## V₄GaS₈(001) surface in F4̄3m, 4.8 Å film
LDA results
net spin moment: 0.21 Bohr magnetons per atom

## LaScAlGaO₆ in R3
r²SCAN results
mixing enthalpy with respect to R3 LaAl₂GaO₆ and R3 LaSc₂GaO₆: -41.52 meV atom⁻¹

## ordered In₀.₄Al₀.₆P in Cm, V_Al⁰ defect (site 1 of 2), 30-atom cell
PBEsol results
remark: doubtful: the moment doesn't fit the electron count, so bands are partly filled on this k-mesh
net spin magnetic moment per cell: 0.883 μ_B
max. atomic spin moment ms: 0.119 μ_B

## beta-Sn3N4 in P63/m, (0001) surface, 3.5 Å film
PBE results
conduction band minimum below the vacuum level: 4.91 eV

## S (sulfur) in P3₂21
rev-vdW-DF2 results
calculated bandgap energy: 1.72 eV
observed: S (Fddd): band gap 2.65 eV (298 K)

## GaAl2N3 in P3m1
PBEsol+D3 results
calculated widest gap in the density of states around EF: 3.019 eV
calculated energy of the lowest unoccupied state relative to the highest occupied state: 3.019 eV
observed: GaAl2N3 (alloy, P63mc): band gap 4.87 eV (film, optical transmittance and reflectance)

## LiGaGe in P63mc, (11-20) surface, 10.5 Å film
MACE-MPA-0 (machine-learned potential) results
surface energy: 0.59 J/m^2

## Ti, (0001) film, about 12 Å thick, with Ta for the outermost Ti
PBEsol+SOC results
near-Fermi-level density of states (DOS, window half-width ≈ 0.2 eV): 1.600 states/eV per atom

## Pd3Cu3In2 in Pmm2
PET-MAD-S 1.6 (machine-learned potential) results
ΔHf: -0.30 eV atom⁻¹

## La2Ni4Si3Ge in Amm2
LAK results
remark: doubtful: it includes the strain energy of another functional's geometry
ΔHf: -0.65 eV atom⁻¹

## LaAuO₂(112̄0) surface in R3̄m, 7.8 Å film
HSE03 results
conduction band minimum below the vacuum level: 1.68 eV

## ordered AlP₀.₅As₀.₅(112̄0) surface in P3m1, 5.9 Å film
PBE+D3(BJ) results
valence band maximum below the vacuum level: 5.55 eV

## HfZr2TiO8 in I-4, V substituting for Ti, 1 in 4
r²SCAN results
substitution energy E_sub: 2.30 eV

## ordered GeSb₂Se₀.₅Te₃.₅ in P1, Sn_Sb defect (site 3 of 4), 1 in 8
optB88-vdW results
calculated widest gap in the density of states around EF: 0.245 eV
calculated energy of the lowest unoccupied state relative to the highest occupied state: 0.000 eV

## tetragonal lanthanum oxychloride(100) surface in P4/nmm, 4.1 Å film
PBE results
mean nearest-neighbour (NN) spacing: 2.515 Å
extent of the slab's atomic coordinates along the surface normal: 3.201 Å
shortest interatomic distance: 2.278 Å

## Pb₂CGe(101̄0) surface in P6₃mc, 10.7 Å film
PBE results
surface energy: 0.26 J/m^2